Relaxed structures from a DFT study of Se on N's site in Ta3N5 (Cmcm)

They can include metastable forms and reference structures, such as a clean host or a free molecule. Learned potentials proposed many of the starting structures, and made any amorphous part.

A periodic cell (N49SeTa30, charge +2, net moment 1 μB), relaxed in HSE06:
80
Lattice="0 -10.2616 0 0 0 10.2984 -9.6807 -5.1308 0" pbc="T T T"
Ta -0.045 -1.697 0.475
Ta -7.742 -11.658 0.621
Ta -3.897 -11.638 0.615
Ta -5.786 -6.53 0.592
Ta -1.946 -6.533 0.614
N -5.819 -12.257 0.747
N -7.693 -7.252 0.694
N -3.87 -7.14 0.747
N -1.966 -1.998 0.746
N -0.016 -7.241 0.751
N -7.763 -9.822 1.21
N -3.884 -9.789 1.216
N -5.759 -4.663 1.201
N -1.948 -4.673 1.193
Se -8.654 -4.863 1.681
Ta -7.748 -8.283 2.546
N -0.017 -2.514 2.537
N -7.72 -12.516 2.621
Ta -3.913 -8.245 2.578
N -5.812 -7.568 2.567
N -1.971 -7.496 2.6
Ta -5.811 -3.084 2.584
Ta -1.969 -3.147 2.58
N -3.891 -2.431 2.566
Ta -0.048 -8.01 2.731
N -7.711 -9.754 3.942
N -3.866 -9.764 3.927
N -0.132 -9.706 3.89
N -5.833 -4.624 3.917
N -1.991 -4.639 3.936
N -7.772 -7.074 4.337
N -5.782 -12.227 4.398
N -3.907 -7.096 4.388
N -0.012 -7.016 4.445
N -1.935 -1.975 4.355
Ta -7.688 -11.596 4.539
Ta -3.859 -11.613 4.53
Ta -5.843 -6.475 4.515
Ta -0.009 -1.366 4.496
Ta -2.018 -6.465 4.573
Ta -7.74 -8.873 5.764
Ta -3.886 -8.877 5.756
Ta -0.002 -8.851 5.769
Ta -5.803 -3.746 5.758
Ta -1.948 -3.733 5.767
N -7.745 -13.387 5.898
N -5.819 -8.267 5.9
N -1.938 -8.259 5.91
N -3.863 -3.139 5.909
N -0.002 -3.092 5.88
N -9.65 -5.581 6.335
N -5.827 -5.597 6.349
N -7.715 -10.704 6.388
N -3.86 -10.728 6.358
N -1.956 -5.583 6.388
N -9.674 -13.007 7.726
N -5.79 -12.937 7.704
Ta -7.671 -12.258 7.709
Ta -3.848 -12.256 7.709
N -7.76 -7.8 7.722
N -3.874 -7.809 7.704
Ta -9.673 -7.1 7.658
Ta -5.811 -7.129 7.698
Ta -1.986 -7.143 7.71
N -1.918 -2.685 7.718
N -7.72 -10.783 9.08
N -3.863 -10.757 9.078
N -5.802 -5.631 9.068
N -1.954 -5.644 9.07
N -0.071 -0.488 9.173
Ta -9.673 -13.95 9.509
N -7.724 -13.443 9.504
N -5.783 -8.319 9.48
N -1.934 -8.302 9.516
N -3.878 -3.17 9.508
N -0.003 -3.207 9.498
Ta -2.006 -3.814 9.649
Ta -7.685 -8.923 9.653
Ta -3.871 -8.913 9.677
Ta -5.8 -3.787 9.68

A periodic cell (N49SeTa30, charge +1), relaxed in HSE06:
80
Lattice="0 -10.2616 0 0 0 10.2984 -9.6807 -5.1308 0" pbc="T T T"
Ta -0.054 -1.672 0.483
Ta -7.758 -11.65 0.61
Ta -3.905 -11.642 0.616
Ta -5.792 -6.525 0.597
Ta -1.94 -6.531 0.618
N -7.697 -7.253 0.704
N -1.973 -2.006 0.746
N -5.827 -12.253 0.75
N -0.019 -7.198 0.769
N -3.873 -7.139 0.752
N -7.767 -9.821 1.217
N -3.888 -9.791 1.219
N -5.752 -4.657 1.198
N -1.953 -4.672 1.201
Se -8.74 -4.771 1.435
Ta -7.762 -8.27 2.548
N -0.025 -2.507 2.538
N -7.73 -12.543 2.625
Ta -3.916 -8.245 2.582
N -5.815 -7.564 2.572
N -1.971 -7.511 2.608
Ta -5.824 -3.089 2.58
Ta -1.968 -3.144 2.583
N -3.894 -2.428 2.569
Ta -0.056 -8.053 2.748
N -7.718 -9.751 3.937
N -3.874 -9.764 3.93
N -5.835 -4.625 3.916
N -1.99 -4.644 3.937
N -0.171 -9.703 3.968
N -7.779 -7.061 4.335
N -5.789 -12.225 4.396
N -3.908 -7.095 4.391
N -1.939 -1.974 4.361
Ta -7.699 -11.594 4.537
Ta -3.865 -11.615 4.53
N -0.013 -7.02 4.454
Ta -5.848 -6.474 4.516
Ta -0.023 -1.335 4.513
Ta -2.012 -6.47 4.579
Ta -7.748 -8.87 5.761
Ta -3.888 -8.875 5.763
Ta -0.006 -8.861 5.792
Ta -5.804 -3.743 5.761
Ta -1.944 -3.739 5.77
N -7.744 -13.388 5.899
N -5.82 -8.262 5.9
N -1.947 -8.259 5.921
N -3.863 -3.138 5.9
N -0.006 -3.113 5.886
N -7.721 -10.697 6.379
N -3.863 -10.728 6.36
N -9.63 -5.596 6.358
N -5.822 -5.596 6.352
N -1.953 -5.587 6.392
N -9.674 -12.98 7.737
N -5.783 -12.94 7.688
Ta -7.689 -12.264 7.707
Ta -3.856 -12.261 7.708
N -7.755 -7.803 7.725
N -3.874 -7.816 7.713
Ta -1.962 -7.152 7.72
Ta -5.809 -7.134 7.703
N -1.931 -2.708 7.719
Ta 0.001 -1.991 7.673
N -7.721 -10.767 9.077
N -3.865 -10.756 9.079
N -5.821 -5.629 9.07
N -1.963 -5.644 9.078
N -0.138 -0.514 9.119
N -7.709 -13.396 9.453
N -5.782 -8.316 9.488
N -1.925 -8.307 9.523
N -3.885 -3.166 9.511
N -0.007 -3.216 9.504
Ta -9.666 -13.998 9.563
Ta -7.691 -8.918 9.663
Ta -3.866 -8.912 9.68
Ta -5.815 -3.778 9.674
Ta -2.007 -3.812 9.653

A periodic cell (N49SeTa30, net moment 1 μB), relaxed in HSE06 with forces of up to 0.13 eV/Å left:
80
Lattice="0 -10.2616 0 0 0 10.2984 -9.6807 -5.1308 0" pbc="T T T"
Ta -0.053 -1.67 0.477
Ta -7.748 -11.657 0.602
Ta -3.896 -11.639 0.611
Ta -5.784 -6.529 0.592
Ta -1.933 -6.539 0.641
N -7.698 -7.253 0.692
N -3.874 -7.144 0.742
N -5.814 -12.248 0.755
N -0.007 -7.199 0.768
N -1.968 -2.002 0.75
N -7.77 -9.823 1.213
N -3.873 -9.788 1.218
N -5.758 -4.659 1.196
N -1.941 -4.673 1.202
Se -8.749 -4.763 1.431
Ta -7.753 -8.266 2.536
N -0.02 -2.492 2.542
N -7.712 -12.532 2.628
Ta -3.902 -8.236 2.585
N -5.813 -7.559 2.57
N -1.963 -7.508 2.61
Ta -5.814 -3.087 2.579
Ta -1.958 -3.145 2.592
N -3.883 -2.429 2.569
Ta -0.041 -8.047 2.74
N -7.719 -9.751 3.932
N -3.887 -9.765 3.926
N -5.835 -4.628 3.912
N -1.988 -4.648 3.939
N -0.164 -9.705 3.965
N -7.777 -7.066 4.346
N -5.778 -12.228 4.401
N -3.901 -7.098 4.401
N -1.934 -1.974 4.367
Ta -7.696 -11.595 4.529
Ta -3.86 -11.615 4.531
N -0.002 -7.017 4.461
Ta -5.835 -6.479 4.501
Ta -0.011 -1.336 4.511
Ta -1.992 -6.483 4.584
Ta -7.744 -8.871 5.752
Ta -3.882 -8.87 5.766
Ta -0.004 -8.861 5.784
Ta -5.803 -3.746 5.764
Ta -1.946 -3.743 5.769
N -7.74 -13.391 5.893
N -5.824 -8.265 5.902
N -1.947 -8.27 5.922
N -3.857 -3.143 5.897
N -0.004 -3.121 5.89
N -5.812 -5.599 6.349
N -7.704 -10.699 6.38
N -3.853 -10.729 6.361
N -9.625 -5.596 6.363
N -1.941 -5.592 6.395
N -9.671 -12.974 7.734
N -5.779 -12.948 7.686
Ta -7.688 -12.266 7.698
Ta -3.855 -12.264 7.709
N -7.756 -7.806 7.731
N -3.875 -7.823 7.707
Ta -1.952 -7.156 7.725
Ta -9.677 -7.125 7.67
Ta -5.802 -7.138 7.699
N -1.93 -2.712 7.718
N -7.712 -10.769 9.074
N -3.865 -10.754 9.076
N -1.976 -5.651 9.082
N -5.807 -5.627 9.065
N -0.134 -0.511 9.112
N -7.699 -13.393 9.454
N -5.781 -8.317 9.482
N -1.92 -8.31 9.522
N -3.879 -3.165 9.517
N -0.007 -3.223 9.511
Ta -9.655 -13.995 9.562
Ta -7.688 -8.915 9.652
Ta -3.859 -8.902 9.68
Ta -5.811 -3.776 9.672
Ta -2.005 -3.82 9.651

A periodic cell (N49SeTa30, charge +5), relaxed in DD-RSH-CAM:
80
Lattice="0 -10.2616 0 0 0 10.2984 -9.6807 -5.1308 0" pbc="T T T"
Ta -0.112 -1.657 0.44
Ta -5.669 -6.61 0.492
Ta -7.744 -11.7 0.644
Ta -3.917 -11.634 0.627
Ta -1.897 -6.54 0.626
N -5.835 -12.301 0.754
N -0.004 -7.383 0.764
N -3.822 -7.093 0.769
N -7.736 -6.941 0.845
N -1.995 -1.977 0.753
N -7.784 -9.764 1.167
N -3.883 -9.775 1.201
N -6.238 -4.655 1.18
N -1.898 -4.67 1.205
Se -7.827 -5.287 1.81
N -0.006 -2.399 2.535
N -7.75 -12.657 2.595
Ta -7.735 -8.292 2.624
Ta -3.896 -8.272 2.6
N -5.812 -7.589 2.557
N -1.964 -7.524 2.611
Ta -1.956 -3.138 2.587
N -3.876 -2.445 2.571
Ta -5.785 -13.311 2.663
Ta -0.05 -8.096 2.786
N -7.733 -9.765 3.94
N -3.862 -9.77 3.939
N -0.061 -9.737 3.85
N -5.756 -4.623 3.909
N -1.972 -4.627 3.943
N -5.796 -12.212 4.382
N -7.769 -7.137 4.41
N -3.915 -7.101 4.391
N -0.02 -7.034 4.407
N -1.932 -1.973 4.369
Ta -3.84 -11.609 4.548
Ta -5.829 -6.498 4.507
Ta -2.03 -6.461 4.548
Ta -0.016 -1.382 4.488
Ta -7.705 -11.588 4.557
Ta -3.888 -8.881 5.769
Ta -0.022 -8.861 5.766
Ta -7.748 -8.841 5.795
Ta -5.803 -3.754 5.753
Ta -1.957 -3.736 5.773
N -7.752 -13.398 5.893
N -5.819 -8.256 5.917
N -1.948 -8.257 5.909
N -3.873 -3.131 5.922
N -0.015 -3.089 5.919
N -5.87 -5.595 6.342
N -0.001 -0.442 6.339
N -7.729 -10.718 6.364
N -3.855 -10.73 6.368
N -2.001 -5.581 6.375
Ta -9.677 -7.073 7.638
N -5.802 -12.966 7.718
Ta -7.694 -12.256 7.662
Ta -3.827 -12.247 7.707
N -7.764 -7.783 7.728
N -3.907 -7.809 7.722
N -0.013 -7.828 7.686
Ta -5.818 -7.089 7.674
Ta -2.029 -7.112 7.687
N -1.918 -2.666 7.756
N -7.729 -10.764 9.053
N -3.915 -10.753 9.079
N -5.64 -5.59 9.08
N -1.92 -5.64 9.083
N -0.07 -0.423 9.225
Ta -0.018 -8.754 9.427
N -7.749 -13.36 9.485
N -1.962 -8.289 9.502
N -3.892 -3.17 9.542
Ta -7.719 -8.998 9.625
N -9.67 -8.291 9.558
N -5.831 -8.241 9.577
Ta -5.824 -3.711 9.558
Ta -3.861 -8.927 9.661
Ta -2.019 -3.823 9.662

A periodic cell (N49SeTa30, charge +4, net moment 1 μB), relaxed in DD-RSH-CAM:
80
Lattice="0 -10.2616 0 0 0 10.2984 -9.6807 -5.1308 0" pbc="T T T"
Ta -5.77 -6.624 0.528
Ta -0.028 -1.676 0.47
Ta -7.737 -11.687 0.625
Ta -3.891 -11.645 0.626
Ta -1.928 -6.548 0.622
N -5.821 -12.321 0.744
N -0.003 -7.363 0.749
N -7.716 -7.216 0.714
N -3.86 -7.101 0.77
N -1.963 -1.982 0.758
N -7.769 -9.82 1.199
N -3.887 -9.785 1.208
N -6.334 -4.669 1.174
N -1.916 -4.679 1.207
Se -7.99 -5.025 1.938
N -0.005 -2.436 2.547
N -7.733 -12.54 2.611
Ta -7.744 -8.283 2.581
Ta -3.897 -8.256 2.588
N -5.818 -7.564 2.564
N -1.952 -7.534 2.599
Ta -1.953 -3.139 2.58
N -3.884 -2.454 2.566
Ta -5.795 -13.307 2.658
Ta -0.023 -8.092 2.749
N -3.863 -9.768 3.933
N -7.721 -9.749 3.94
N -0.092 -9.737 3.854
N -5.742 -4.62 3.91
N -1.966 -4.631 3.941
N -5.792 -12.215 4.388
N -7.765 -7.114 4.393
N -3.905 -7.101 4.381
N -0.012 -7.039 4.404
N -1.935 -1.975 4.362
Ta -3.843 -11.604 4.549
Ta -5.829 -6.493 4.514
Ta -2.015 -6.465 4.548
Ta -0.01 -1.383 4.503
Ta -7.707 -11.571 4.552
Ta -3.884 -8.878 5.763
Ta -0.016 -8.854 5.758
Ta -7.743 -8.839 5.785
Ta -5.803 -3.746 5.756
Ta -1.955 -3.733 5.769
N -7.748 -13.389 5.896
N -5.814 -8.25 5.912
N -1.943 -8.257 5.905
N -3.869 -3.133 5.924
N -0.011 -3.082 5.913
N -9.67 -5.57 6.345
N -5.865 -5.589 6.346
N -7.734 -10.702 6.374
N -3.859 -10.729 6.366
N -1.986 -5.582 6.372
N -5.8 -12.963 7.724
Ta -3.825 -12.251 7.716
Ta -7.692 -12.244 7.68
N -7.76 -7.78 7.731
N -3.893 -7.805 7.71
N -0.013 -7.833 7.689
Ta -9.673 -7.075 7.655
Ta -5.805 -7.093 7.685
Ta -2.018 -7.111 7.693
N -1.916 -2.663 7.744
N -7.723 -10.77 9.07
N -3.884 -10.757 9.082
N -5.661 -5.607 9.099
N -1.933 -5.637 9.082
N -0.045 -0.44 9.243
Ta -0.008 -8.764 9.434
N -7.751 -13.397 9.461
N -5.799 -8.269 9.531
N -1.959 -8.288 9.505
N -3.888 -3.176 9.534
N -0.003 -3.172 9.533
Ta -5.837 -3.725 9.573
Ta -7.708 -8.952 9.653
Ta -3.86 -8.927 9.671
Ta -2.011 -3.816 9.67

A periodic cell (N49SeTa30, charge +3), relaxed in DD-RSH-CAM with forces of up to 0.12 eV/Å left:
80
Lattice="0 -10.2616 0 0 0 10.2984 -9.6807 -5.1308 0" pbc="T T T"
Ta -0.041 -1.695 0.513
Ta -7.732 -11.668 0.609
Ta -3.897 -11.632 0.62
Ta -5.805 -6.514 0.6
Ta -1.971 -6.544 0.599
N -5.825 -12.252 0.74
N -0.017 -7.307 0.72
N -7.717 -7.178 0.721
N -3.879 -7.128 0.745
N -1.974 -1.989 0.768
N -7.762 -9.812 1.193
N -3.891 -9.781 1.21
N -5.837 -4.651 1.201
N -1.96 -4.684 1.185
Se -8.612 -5.027 2.225
N -0.022 -2.599 2.546
N -7.732 -12.476 2.601
Ta -7.747 -8.314 2.555
Ta -3.922 -8.246 2.573
N -5.818 -7.57 2.566
N -1.972 -7.489 2.588
Ta -1.982 -3.166 2.573
Ta -5.819 -3.083 2.579
N -3.913 -2.442 2.563
Ta -0.038 -7.978 2.696
N -0.077 -9.754 3.752
N -7.705 -9.759 3.949
N -3.875 -9.77 3.921
N -5.819 -4.628 3.921
N -2.001 -4.646 3.941
N -1.948 -1.985 4.345
N -5.794 -12.233 4.397
N -7.769 -7.106 4.365
N -3.915 -7.106 4.387
N -0.019 -7.042 4.442
Ta -7.687 -11.595 4.54
Ta -3.868 -11.616 4.523
Ta -5.841 -6.483 4.519
Ta -0.011 -1.457 4.538
Ta -2.03 -6.473 4.556
Ta -7.738 -8.867 5.778
Ta -3.899 -8.886 5.75
Ta 0 -8.815 5.793
Ta -5.802 -3.751 5.751
Ta -1.972 -3.738 5.766
N -7.747 -13.391 5.899
N -5.828 -8.273 5.912
N -1.94 -8.273 5.895
N -3.868 -3.141 5.917
N -0.017 -3.069 5.888
N -5.84 -5.598 6.348
N -0.011 -0.435 6.309
N -7.732 -10.706 6.383
N -3.867 -10.73 6.352
N -1.979 -5.585 6.376
N -5.79 -12.921 7.706
Ta -7.649 -12.238 7.701
Ta -3.845 -12.242 7.717
N -0.003 -7.87 7.676
N -7.786 -7.78 7.723
N -3.895 -7.796 7.695
Ta -5.827 -7.114 7.705
Ta -2.03 -7.123 7.693
N -1.911 -2.664 7.725
Ta -0.003 -1.93 7.681
N -7.721 -10.76 9.066
N -3.871 -10.75 9.079
N -5.794 -5.62 9.07
N -1.955 -5.635 9.059
N -0.03 -0.447 9.255
Ta -0.007 -8.769 9.438
N -7.738 -13.427 9.497
N -5.804 -8.301 9.491
N -1.957 -8.29 9.491
N -3.884 -3.166 9.512
N -0.013 -3.175 9.522
Ta -7.699 -8.919 9.658
Ta -3.89 -8.906 9.675
Ta -5.813 -3.779 9.673
Ta -2.014 -3.811 9.653

A periodic cell (N49SeTa30, charge +2, net moment 1 μB), relaxed in DD-RSH-CAM with forces of up to 0.11 eV/Å left:
80
Lattice="0 -10.2616 0 0 0 10.2984 -9.6807 -5.1308 0" pbc="T T T"
Ta -0.046 -1.699 0.477
Ta -7.742 -11.658 0.622
Ta -3.897 -11.638 0.616
Ta -5.785 -6.531 0.592
Ta -1.947 -6.535 0.615
N -5.819 -12.259 0.748
N -7.692 -7.255 0.695
N -3.87 -7.142 0.748
N -1.967 -2 0.747
N -0.016 -7.242 0.753
N -7.762 -9.824 1.21
N -3.885 -9.79 1.215
N -5.759 -4.664 1.2
N -1.949 -4.675 1.192
Se -8.645 -4.867 1.687
Ta -7.749 -8.287 2.546
N -0.017 -2.519 2.537
N -7.72 -12.516 2.62
Ta -3.914 -8.247 2.578
N -5.812 -7.57 2.567
N -1.972 -7.496 2.6
Ta -1.97 -3.15 2.579
Ta -5.811 -3.086 2.584
N -3.891 -2.433 2.566
Ta -0.05 -8.009 2.731
N -7.71 -9.755 3.943
N -3.866 -9.765 3.927
N -0.136 -9.706 3.891
N -5.831 -4.624 3.918
N -1.992 -4.639 3.937
N -7.772 -7.075 4.335
N -5.782 -12.228 4.397
N -3.908 -7.097 4.387
N -0.012 -7.016 4.444
N -1.935 -1.976 4.353
Ta -7.687 -11.596 4.538
Ta -3.858 -11.613 4.528
Ta -5.843 -6.475 4.514
Ta -0.009 -1.366 4.494
Ta -2.02 -6.465 4.573
Ta -7.74 -8.873 5.765
Ta -3.886 -8.877 5.757
Ta -0.002 -8.85 5.773
Ta -5.803 -3.745 5.759
Ta -1.948 -3.732 5.768
N -7.744 -13.385 5.9
N -5.819 -8.266 5.901
N -1.938 -8.258 5.911
N -3.863 -3.138 5.91
N -0.002 -3.09 5.88
N -9.65 -5.58 6.333
N -5.828 -5.596 6.348
N -7.714 -10.703 6.387
N -3.86 -10.727 6.357
N -1.957 -5.581 6.387
N -9.673 -13.006 7.727
N -5.79 -12.935 7.704
Ta -7.67 -12.254 7.709
Ta -3.848 -12.253 7.708
N -7.76 -7.797 7.722
N -3.874 -7.807 7.704
Ta -9.672 -7.096 7.657
Ta -5.811 -7.127 7.698
Ta -1.986 -7.14 7.71
N -1.918 -2.683 7.718
N -7.718 -10.782 9.081
N -3.863 -10.757 9.079
N -5.802 -5.631 9.069
N -1.955 -5.643 9.071
N -0.072 -0.488 9.174
Ta -9.673 -13.95 9.509
N -7.723 -13.442 9.502
N -5.782 -8.318 9.478
N -1.934 -8.301 9.514
N -3.878 -3.169 9.506
N -0.003 -3.205 9.496
Ta -2.008 -3.815 9.647
Ta -7.685 -8.922 9.652
Ta -3.871 -8.913 9.676
Ta -5.8 -3.787 9.678

A periodic cell (N49SeTa30, charge +1), relaxed in DD-RSH-CAM:
80
Lattice="0 -10.2616 0 0 0 10.2984 -9.6807 -5.1308 0" pbc="T T T"
Ta -0.055 -1.675 0.484
Ta -7.758 -11.65 0.611
Ta -3.905 -11.642 0.617
Ta -5.791 -6.526 0.597
Ta -1.94 -6.531 0.619
N -7.696 -7.255 0.705
N -1.974 -2.007 0.747
N -5.827 -12.255 0.752
N -0.02 -7.2 0.771
N -3.873 -7.141 0.753
N -7.767 -9.823 1.217
N -3.889 -9.792 1.218
N -5.752 -4.659 1.198
N -1.954 -4.673 1.2
Se -8.73 -4.774 1.44
Ta -7.763 -8.273 2.548
N -0.026 -2.51 2.537
N -7.73 -12.543 2.626
Ta -3.917 -8.248 2.582
N -5.815 -7.566 2.572
N -1.972 -7.512 2.608
Ta -5.824 -3.091 2.58
Ta -1.969 -3.147 2.582
N -3.894 -2.43 2.568
Ta -0.058 -8.053 2.748
N -7.718 -9.752 3.938
N -3.873 -9.764 3.931
N -5.834 -4.626 3.916
N -1.991 -4.644 3.938
N -0.171 -9.703 3.968
N -7.779 -7.062 4.333
N -5.788 -12.226 4.396
N -3.909 -7.096 4.389
N -1.939 -1.974 4.359
Ta -7.699 -11.594 4.535
Ta -3.865 -11.614 4.529
N -0.013 -7.02 4.453
Ta -5.848 -6.473 4.514
Ta -0.023 -1.334 4.511
Ta -2.014 -6.47 4.579
Ta -7.748 -8.87 5.762
Ta -3.888 -8.874 5.764
Ta -0.006 -8.861 5.793
Ta -5.804 -3.742 5.762
Ta -1.944 -3.738 5.771
N -7.744 -13.387 5.901
N -5.821 -8.261 5.902
N -1.948 -8.258 5.922
N -3.863 -3.136 5.901
N -0.006 -3.112 5.887
N -7.721 -10.697 6.379
N -3.864 -10.727 6.36
N -9.63 -5.595 6.356
N -5.822 -5.595 6.351
N -1.954 -5.585 6.392
N -9.674 -12.979 7.738
N -5.783 -12.937 7.688
Ta -7.689 -12.262 7.708
Ta -3.855 -12.258 7.707
N -7.755 -7.801 7.725
N -3.874 -7.814 7.713
Ta -9.68 -7.119 7.672
Ta -5.809 -7.131 7.703
Ta -1.963 -7.149 7.72
N -1.931 -2.706 7.719
N -7.719 -10.767 9.079
N -3.864 -10.756 9.08
N -5.819 -5.628 9.07
N -1.964 -5.644 9.079
N -0.138 -0.514 9.12
N -7.708 -13.396 9.452
N -5.781 -8.315 9.486
N -1.925 -8.307 9.521
N -3.885 -3.165 9.509
N -0.007 -3.215 9.502
Ta -9.667 -13.998 9.561
Ta -7.691 -8.917 9.662
Ta -3.867 -8.912 9.678
Ta -5.815 -3.779 9.673
Ta -2.009 -3.812 9.651

A periodic cell (N49SeTa30, net moment 1 μB), relaxed in DD-RSH-CAM with forces of up to 0.12 eV/Å left:
80
Lattice="0 -10.2616 0 0 0 10.2984 -9.6807 -5.1308 0" pbc="T T T"
Ta -0.055 -1.676 0.475
Ta -7.748 -11.658 0.603
Ta -3.896 -11.639 0.612
Ta -5.782 -6.53 0.592
Ta -1.933 -6.539 0.641
N -7.697 -7.256 0.693
N -3.874 -7.146 0.744
N -5.815 -12.25 0.757
N -0.008 -7.202 0.769
N -1.97 -2.004 0.75
N -7.77 -9.825 1.213
N -3.874 -9.789 1.218
N -5.759 -4.66 1.196
N -1.942 -4.674 1.201
Se -8.733 -4.767 1.438
Ta -7.754 -8.269 2.535
N -0.02 -2.494 2.542
N -7.711 -12.532 2.629
Ta -3.903 -8.239 2.585
N -5.813 -7.56 2.57
N -1.965 -7.508 2.61
Ta -5.814 -3.088 2.58
Ta -1.959 -3.148 2.591
N -3.883 -2.431 2.569
Ta -0.043 -8.043 2.743
N -7.718 -9.751 3.933
N -3.886 -9.766 3.927
N -5.834 -4.629 3.913
N -1.988 -4.649 3.939
N -0.162 -9.705 3.964
N -7.777 -7.067 4.344
N -5.777 -12.228 4.4
N -3.902 -7.099 4.399
N -1.934 -1.974 4.364
Ta -7.694 -11.595 4.529
Ta -3.859 -11.615 4.53
N -0.002 -7.015 4.463
Ta -5.835 -6.479 4.501
Ta -0.011 -1.335 4.51
Ta -1.993 -6.482 4.584
Ta -7.744 -8.871 5.753
Ta -3.882 -8.87 5.766
Ta -0.004 -8.86 5.785
Ta -5.802 -3.745 5.766
Ta -1.946 -3.742 5.77
N -7.74 -13.39 5.896
N -5.824 -8.264 5.903
N -1.947 -8.268 5.923
N -3.857 -3.142 5.898
N -0.004 -3.12 5.89
N -5.813 -5.598 6.349
N -7.704 -10.698 6.381
N -3.854 -10.728 6.36
N -9.625 -5.594 6.362
N -1.942 -5.59 6.394
N -9.672 -12.971 7.733
N -5.779 -12.946 7.687
Ta -7.688 -12.264 7.7
Ta -3.855 -12.261 7.708
N -7.756 -7.805 7.731
N -3.875 -7.822 7.707
Ta -1.952 -7.153 7.724
Ta -9.677 -7.123 7.669
Ta -5.802 -7.135 7.699
N -1.93 -2.71 7.718
N -7.712 -10.768 9.076
N -3.866 -10.754 9.077
N -1.977 -5.651 9.082
N -5.806 -5.626 9.065
N -0.134 -0.511 9.113
N -7.699 -13.393 9.454
N -5.781 -8.316 9.481
N -1.922 -8.308 9.52
N -3.88 -3.165 9.515
N -0.007 -3.225 9.508
Ta -9.657 -13.996 9.558
Ta -2.006 -3.821 9.648
Ta -7.689 -8.915 9.651
Ta -3.86 -8.902 9.679
Ta -5.812 -3.776 9.671
